Simulation summary

HSE06 gives tetragonal Hf2FeIn in P4/mmm, #123 (remark: doubtful) a mean magnitude of the group velocity on the Fermi surface of 3.849 10⁵ m/s. In the lab, unstrained La2IrIn8 (P4/mmm) shows a volume of 24.79 Å³/atom (293 K, diffraction). PET-MAD-S 1.6 (machine-learned potential) predicts that tetragonal La2IrIn8 in P4/mmm, #123 (-2% uniaxial strain along [110]) has a V/N of 24.7 Å³/atom. LDA predicts that rhombohedral HfZrMoSe6 in R3, #146 (remark: doubtful) has a formation energy per atom of -1.00 eV per atom. LDA predicts that cubic KAc2OsSe6 in Fm-3m, #225 (remark: doubtful) has a lowest ω_opt(Γ) (< 0 if imaginary) of -89.76 1/cm. DD-r²SCANH predicts that rhombohedral Ca2Hf7O16 in R-3, #148 has a theoretical minimum direct energy gap of 6.914 eV. r2SCAN predicts that monoclinic MnPdO4 in P21/c, #14 has an effective mass of electrons of 1.54 m_0. When Ni0.3333TiS2 (alloy) is measured, the band gap is 0 eV (a metal, no gap). LDA predicts that Ti3NiS6 in R-3 has a theoretical band gap of 0.00 eV. HSE06 predicts that Ti2AlC MAX phase in P63/mmc (+1.5% biaxial strain in the (10-10) plane) has a V/N of 14.0 Å³/atom. GLLB-SC predicts that monoclinic GeIBr2 in C2/m, #12 (at 1 GPa) has an effective mass of electrons of 1.11 m_0. PBEsol+DMFT predicts that tetragonal YMn2Co2 in I4/mmm, #139 has a largest lasting magnetic moment of any d shell in the paramagnetic regime of 3.259 μB and a largest instantaneous d-shell magnetic moment of 3.488 μB. HSE06 gives monoclinic GaAl7P2As6 in Pm, #6 an average Ga-site bond length (4 nearest neighbors) of 2.439 angstrom. SevenNet-l3i5 (machine-learned potential) gives tetragonal TiW2Mn in P4/nmm, #129 a V/N of 14.9 Å³/atom. RPA@r²SCAN gives rhombohedral HfV2C2 in R-3m, #166 a formation energy per atom of -0.60 eV per atom. PBE0 predicts that trigonal ScGaAl2O6 in P-3m1, #164 has a theoretical band gap of 5.90 eV. GLLB-SC gives monoclinic CdClI in P21/m, #11 (+3.6% uniaxial strain along [001]) an effective mass of electrons of 0.37 m_0. PBEsol predicts that MgSc2Se2Te2 in C2 has a Debye temperature ΘD from the average sound velocity of 138.7 K. Experiment gives NiMoO4 (monoclinic alpha-NiMoO4, C2/m) a band gap of 2.35 eV (powder, UV-Vis absorption). HSE06 gives NiMoO4 in Cmcm (spins 90° spiral) a theoretical band gap of 4.14 eV. r2SCAN predicts that rhombohedral Ga4Al3P6As in R3m, #160 (+0.5% biaxial strain in the (10-10) plane) has a theoretical minimum direct energy gap of 1.967 eV. vdW-DF-C09 gives CoAgCu3 in R3m (remark: doubtful: it includes the strain energy of another functional's geometry) a formation energy per atom of 0.19 eV per atom. PET-OMat-S (machine-learned potential) gives trigonal LaSrZn2Sn2 in P-3m1, #164 a formation energy per atom of -0.59 eV per atom. r²SCAN+D3(BJ) gives monoclinic Ti2WMoC4 in C2/m, #12 a V/N of 10.1 Å³/atom. LAK predicts that rhombohedral Ta2GaSe2 in R-3m, #166 (remark: doubtful: it includes the strain energy of another functional's geometry) has a formation energy per atom of -0.38 eV per atom. r2SCAN gives monoclinic Ge2Te5 in C2/m, #12 (+5.4% shear strain between [100] and [010]) a theoretical band gap of 0.17 eV. HSE06 predicts that orthorhombic Ga4PAsSb2 in Amm2, #38 (at 1 GPa) has a maximum distance from Ga to its first-shell neighbors of 2.611 angstrom and a relative volume change of -1.488 %. HSE06 predicts that MgCdSc3Ag in I4/mmm (-1% biaxial strain in the (110) plane) has a density of states N(E) averaged over approximately EF ± 0.4 eV of 0.588 states/eV per atom, an E_strain of 1.546 meV per atom and an average in-plane stress (tensile positive) of -1.063 GPa. BLYP predicts that LaCuF6 in R-3m (remark: doubtful) has a formation energy per atom of -2.94 eV per atom. PBEsol predicts that orthorhombic Cd3MnS3Se in Amm2, #38 (-1% biaxial strain in the (001) plane) has a total magnetic moment per atom of 0.62 μB per atom. PBEsol+DMFT predicts that monoclinic ordered TiTe1.25S0.75 in Cm, #8 has a largest lasting magnetic moment of any d shell in the paramagnetic regime of 0.118 μB, a largest instantaneous d-shell magnetic moment of 1.551 μB and an effective mass enhancement of 1.137. r²SCAN+rVV10 predicts that trigonal YScAu2Sn2 in P3m1, #156 (remark: doubtful: it includes the strain energy of another functional's geometry) has a formation energy per atom of -0.87 eV per atom. PBEsol predicts that orthorhombic YAuOS in Cmme, #67 has a V/N of 17.1 Å³/atom. GAM gives tetragonal VP in I41md, #109 a theoretical band gap of 0.00 eV. EAM (force field) gives tetragonal MoPt4 in I4/mmm, #139 a C44 of 69.46 GPa, a Hill-averaged Poisson ratio of 0.398, an aggregate compressional wave velocity VP of 3.970 km s⁻¹, an isotropic aggregate VS of 1.635 km s⁻¹ and a Debye temperature ΘD from the average sound velocity of 222.3 K.